Task: estimate the rev-vdW-DF2 result for monoclinic ordered PtSSe0.5Te0.5 (space group P21/m) (pressure: 1 GPa).
Answer: volume 20 Å^3/atom

In the lab, CS14 (R-3m) at ambient pressure shows a volume of 25.30 Å³/atom (diffraction).
Task: estimate the PET-MAD-S 1.6+D3(BJ) (machine-learned potential) result for CS14 (space group R-3m) (at 0.5 GPa).
Answer: volume 25 Å^3/atom